When InN (indium nitride) (+1.5% (101̄0) biaxial strain) is calculated with DFT-PBEsol, the volume is 15.8 Å³ per atom. In the lab, unstrained InN (P63mc) shows a volume of 15.39 Å³/atom (diffraction). When InGaAl₂O₆ (indium gallium aluminum oxide) (R3, No. 146) (external pressure of 7.5 GPa) is calculated with MACE-MPA-0 (machine-learned potential), the volume is 9.7 Å³ per atom. We ran DFT-PBEsol on tetragonal SrSnO3 (I4/mcm) (-3% biaxial strain in the (100) plane) and found that its volume is 12.8 Å³ per atom. Experimentally, unstrained SrSnO3 (Pnma) has a volume of 13.13 Å³/atom (diffraction). When Pb₃ZrTi₂O₉ (lead zirconium titanium oxide) (Pmm2, No. 25) is calculated with SevenNet-l3i5 (machine-learned potential), the volume is 14.5 Å³ per atom.